| compound | symmetry | observed | functional | remark | result |
|---|---|---|---|---|---|
| trigonal NaRuIrO6 | P312 | - | r²SCAN | - | largest atomic moment 1.18 μB; magnetisation 0.00 T; lead of parallel spins over the best other order -127 meV per magnetic atom |
| tetragonal Cs2NaMnF6 | I4/mmm | - | r2SCAN+U | the magnetic order is undecided | largest atomic moment 3.32 μB; magnetisation 0.28 T; lead of parallel spins over the best other order 0.0 meV per magnetic atom |
| tetragonal URu2Si2 | I4/mmm | ordered moment = 0.03 μB (CeCu2Si2 type, for U) | r²SCAN | - | largest atomic moment 2.26 μB; magnetisation 0.33 T; size of the spin polarisation at Fermi level 3 %; lead of parallel spins over the best other order 0.0 meV per magnetic atom |
| orthorhombic HgFeF5 | Immm | - | r²SCAN | - | largest atomic moment 3.97 μB; magnetisation 0.00 T; lead of parallel spins over the best other order -83 meV per magnetic atom |
| monoclinic Cs2CrVCl6 | C2/m | - | r2SCAN+U | the magnetic order is undecided | largest atomic moment 3.43 μB; magnetisation 0.04 T; lead of parallel spins over the best other order -69 meV per magnetic atom |
| AgCdF5 | C2/c | - | r²SCAN | - | largest atomic moment 0.85 μB; magnetisation 0.00 T; lead of parallel spins over the best other order -88 meV per magnetic atom |
| L12 MnPt3 | - | ordered moment = 3.6 μB (for Mn, 77 K, neutron diffraction with magnetization), saturation magnetisation = 0.5 T (AuCu3 type, 293 K) | r²SCAN | - | largest atomic moment 4.06 μB; magnetisation 0.89 T; size of the spin polarisation at Fermi level 22 %; lead of parallel spins over the best other order 29.5 meV per magnetic atom |
| rhombohedral Mn2TiIrO6 | R3 | - | r2SCAN+U | - | largest atomic moment 4.01 μB; magnetisation 0.96 T; size of the spin polarisation at Fermi level 100 %; lead of parallel spins over the best other order 16 meV per magnetic atom |